First-principles data

r2SCAN predicts that Pb2Cd2S3Te (space group Pm) has a lowest zone-center optical phonon frequency (negative if imaginary) of 23.08 cm-1, a mean high-frequency relative permittivity of 7.814 and a n∞ (orientational average) of 2.795.

HSE06 gives BaRhGa (space group P4/nmm) a lowest zone-center optical phonon frequency (negative if imaginary) of 59.43 cm-1.

PBEsol predicts that CdZn3Se3Te (space group P3m1) has a C44 of 17.43 GPa, a Poisson's ratio (Voigt–Reuss–Hill average) of 0.331, a longitudinal sound velocity vl (polycrystalline) of 3.865 km s⁻¹, a vt (polycrystal) of 1.944 km s⁻¹ and a Debye temperature (elastic) of 221.8 K.

PBEsol predicts that LiAlSe2 (space group P-3m1) has a directional harmonic mean hole mass ⟨1/mh*⟩⁻¹ of 0.459 m_e, an isotropic shear modulus μ (Hill approximation) of 33.72 GPa, a Hill-averaged Young's modulus of 83.64 GPa, a C11 of 127.2 GPa and a C12 of 42.63 GPa.

PET-OMAD-S (machine-learned potential) gives 2H-SiC (space group P6_3mc) (biaxial ε∥ = +1.5%, (11-20) plane) a volume per atom of 10.6 A^3/atom. As measured, unstrained SiC (P63mc) has a volume of 10.34 Å³/atom (diffraction).

HSE06 gives MnSnAl (space group P42/mmc) (remark: doubtful) a C44 of 47.50 GPa, a Poisson's ratio (Voigt–Reuss–Hill average) of 0.232, a longitudinal sound velocity vl (polycrystalline) of 4.116 km s⁻¹, a vt (polycrystal) of 2.431 km s⁻¹ and a Debye temperature (elastic) of 290.9 K.

HSEsol gives rock-salt ZrC (space group Fm-3m) (remark: without LO-TO splitting) a maximum zone-center phonon frequency (no LO-TO splitting) of 423 cm-1. Experimentally, it has a zone-centre TO phonon of 13 THz (zone-centre optical mode, TO and LO not distinguished).

DD-RSH-CAM gives YAlN2 (space group P3m1) (ε_[1-100] = +3%, uniaxial) a calculated bandgap of 3.13 eV.